Computed values

With r2SCAN, we obtain for TaAg (Cmmm) a calculated band-gap energy of 0.00 eV.
Calculations on Nd$_2$MnO$_4$ (Fmmm) with r2SCAN yield a maximum local spin moment of 3.135 μB.
Calculations on NiHfO$_3$ (R$\bar{3}$) with r2SCAN (remark: doubtful: it includes the strain energy of another functional's geometry) yield an E$_{form}$ of -2.62 eV per atom.
Calculations on normal spinel Mg$_2$TiO$_4$ (Fd$\bar{3}$m) (on the lattice of Fe2TiO4) with LDA yield a calculated smallest direct gap of 4.580 eV.
With TPSS, we obtain for Zr$_2$CS MAX phase (P6$_3$/mmc) a DOS within ~0.2 eV of E$_F$ of 0.210 states/eV per atom.
With PET-OMat-S (machine-learned potential), we obtain for an ultrathin sheet of WMoTe$_4$ (-0.8% biaxial strain in its plane) a lowest q = 0 optical phonon frequency ν$_{opt}$ (minus sign if imaginary) of 72.27 cm⁻¹.
With MACE-MPA-0 (machine-learned potential), we obtain for Pb3Ti2SnO9 (Cm) an isotropic shear modulus μ (Hill approximation) of 38.48 GPa, an E$_{VRH}$ of 98.69 GPa, a ν (Hill average) of 0.282, a polycrystalline longitudinal sound velocity of 4.153 km s⁻¹, a transverse elastic wave velocity in the polycrystal of 2.287 km s⁻¹ and a Θ$_D$ (elastic) of 309.5 K.
When AlN (F-43m) is measured, the highest zone-centre phonon is 646 cm⁻¹ (film, infrared spectroscopic ellipsometry). With PBE+D2, we obtain for AlN (Fm$\bar{3}$m) (+1.6% biaxial strain in the (111) plane, other dimensions held) (remark: without LO-TO splitting) a maximum zone-center phonon frequency (no LO-TO splitting) of 423 cm⁻¹.
With GW (G0W0 from PBE), we obtain for cubic SrF$_2$ a calculated band-gap energy of 9.99 eV.
Calculations on SrHfSb$_2$Se$_2$ (P4mm) with PBE yield a density ρ of 7.049 g/cm³, a mean nearest-neighbour distance of 2.886 Å, an a-axis length of 4.150 Å, a lattice parameter c of 9.133 Å and an average first-shell bond length around the Se site of 3.347 Å.
Calculations on GeF2 (Pnma) (-1.5% uniaxial strain along [010]) with rev-vdW-DF2 yield a calculated band-gap energy of 4.14 eV.
With PBEsol, we obtain for HgZn4S3Se2 (Cm) (-1% biaxial strain in the (0001) plane) a V/N of 21.3 Å^3/atom.
Calculations on CdHgSTe (P3m1) with PBE (remark: doubtful: it includes the strain energy of another functional's geometry) yield an E$_{form}$ of -0.30 eV per atom.
With r2SCAN+rVV10, we obtain for ZnSiN2 (R3m) an orientationally averaged effective hole mass (harmonic average) of 0.655 m₀.
With PBEsol, we obtain for Ca$_2$TiVO$_6$ (P4/mmm) (at 6 GPa) a calculated band-gap energy of 0.00 eV.
Calculations on TaSi$_2$C$_3$ (P3m1) (+3% uniaxial strain along [0001], other dimensions held) with PBE yield a DOS within ~0.2 eV of E$_F$ of 0.412 states/eV per atom.